Simulation summary

half-Heusler YPtSb
functional: MS2
energy of formation: -1.23 eV per atom

trigonal Cs$_2$HfF$_6$ (P$\bar{3}$m1)
functional: HSE06+D3
energy of formation: -3.63 eV per atom

Ba4Ga4SnSe12 (P-421c)
functional: PBEsol
energy of formation: -1.18 eV per atom

orthorhombic CoB (Pnma)
functional: BLYP
energy of formation: -0.24 eV per atom

B2 ScAg
functional: revTPSS
energy of formation: -0.27 eV per atom
experiment: formation enthalpy = -52.5 kJ/mol

cubic Nd$_3$Te$_4$ (I$\bar{4}$3d)
functional: rev-vdW-DF2
energy of formation: -1.47 eV per atom

tetragonal Nd$_4$InSbS$_9$ (P4$_3$2$_1$2)
functional: r²SCAN
energy of formation: -1.79 eV per atom

hexagonal Mn$_3$Ge
functional: r2SCAN0
energy of formation: -0.06 eV per atom

B19 TiPt (Pmma)
functional: OFR2
energy of formation: -0.97 eV per atom

orthorhombic NdGaO$_3$ (Pnma)
functional: PBE
energy of formation: -2.60 eV per atom

cubic GdRh (Pm$\bar{3}$m)
functional: PBE+D3
energy of formation: -0.78 eV per atom
experiment: formation enthalpy = -144.8 kJ/mol (powder, direct synthesis calorimetry)

CaNb2O6 (Pbcn)
functional: rev-vdW-DF2
energy of formation: -3.04 eV per atom
experiment: formation enthalpy = -2664 kJ/mol (powder, 298.15 K)

cubic ScNi (Pm$\bar{3}$m)
functional: revPBE
energy of formation: -0.50 eV per atom
experiment: formation enthalpy = -89.3 kJ/mol, or -0.463 eV per atom (give or take 0.024, by direct synthesis calorimetry)

CsDyZnTe3 (Cmcm)
functional: PBEsol
energy of formation: -1.08 eV per atom

Tl2CeP2S7 (P21/c)
functional: MS2
energy of formation: -0.82 eV per atom

RbAuCl4 (C2/c)
functional: vdW-DF2
energy of formation: -1.17 eV per atom
experiment: formation enthalpy = -614 kJ/mol, or -1.06 eV/atom (isoperibol solution calorimetry)